Simulation summary

According to optB88-vdW, a Ge_P center in cristobalite-type boron phosphate (1 in 5) has a theoretical widest gap near the Fermi level of 5.903 eV and a theoretical gap between filled and empty levels of 0.000 eV.
According to PBE+D3(BJ), In substituting for Sn in a sheet of SnZnS2 (11.1% In) has a theoretical widest gap near the Fermi level of 0.931 eV and a theoretical gap between filled and empty levels of 0.112 eV.
According to HSE06, a v_O⁰ center (site 4 of 8) in HfZrSi2O8 [Pm] (24-atom cell) (remark: doubtful) has a theoretical widest gap near the Fermi level of 2.748 eV.
According to PBEsol0, Al4As3P [P-43m] has a theoretical widest gap near the Fermi level of 2.606 eV and a theoretical gap between filled and empty levels of 2.606 eV.
According to LDA, a K_Na center (site 3 of 3) in Na5Cl4Br [C2/m] (1 in 15) has a theoretical widest gap near the Fermi level of 3.872 eV and a theoretical gap between filled and empty levels of 3.872 eV.
At the r²SCAN level, a Ge_As center (site 1 of 6) in GaAl5As6 [Cm] (1 in 18) shows a theoretical widest gap near the Fermi level of 1.624 eV and a theoretical gap between filled and empty levels of 0.000 eV.
According to revPBE+D3(BJ), MgCd2ZnO4 [P3m1] has a theoretical widest gap near the Fermi level of 0.251 eV and a theoretical gap between filled and empty levels of 0.251 eV.
According to HSE06, a N_O center (4-fold site) in RhAlO3 [P63/mmc] (16.7% N) has a theoretical widest gap near the Fermi level of 2.174 eV, a theoretical gap between filled and empty levels of 0.719 eV, a net spin moment of the cell of 1 μB and a largest spin moment on one atom of 0.536 μB.
At the PBE0@PBE level, a Hg_Tl center in Tl2SiF6 (thallium(I) hexafluorosilicate) [Fm-3m] (1 in 8) shows a theoretical widest gap near the Fermi level of 2.841 eV, a theoretical gap between filled and empty levels of 2.259 eV, a net spin moment of the cell of 1 μB and a largest spin moment on one atom of 0.460 μB.
According to PBE, LaScTa2O8 [Cm] has a theoretical widest gap near the Fermi level of 3.361 eV and a theoretical gap between filled and empty levels of 3.361 eV.
At the HSE06@PBE level, a v_Hf⁰ center (site 1 of 3) in HfZrN2O [Cm] (30-atom cell) (remark: doubtful) shows a theoretical widest gap near the Fermi level of 1.520 eV.
At the PBE0@PBE level, Zr2GeSiO8 [I-4] shows a theoretical widest gap near the Fermi level of 6.970 eV and a theoretical gap between filled and empty levels of 6.970 eV.
According to r²SCAN, sphalerite-type cadmium telluride has a theoretical widest gap near the Fermi level of 1.156 eV and a theoretical gap between filled and empty levels of 1.156 eV. When it is measured, the band gap is 1.5 eV (zinc blende).
According to PBE+D3(BJ), BPS4 (boron thiophosphate) [I222] has a theoretical widest gap near the Fermi level of 1.786 eV and a theoretical gap between filled and empty levels of 1.786 eV. In the lab, BPS4 (alloy, Ibam) shows a band gap of 3.3 eV (UV-vis-NIR spectroscopy).
At the PBE level, a neutral O vacancy (site 1 of 2) in LaYP2O8 [I-4m2] (36-atom cell) shows a theoretical widest gap near the Fermi level of 3.713 eV and a theoretical gap between filled and empty levels of 3.713 eV.
According to r²SCAN, a Sn_Ti center (site 1 of 2) in HfTi3O8 [Immm] (1 in 9) has a theoretical widest gap near the Fermi level of 2.438 eV and a theoretical gap between filled and empty levels of 2.438 eV.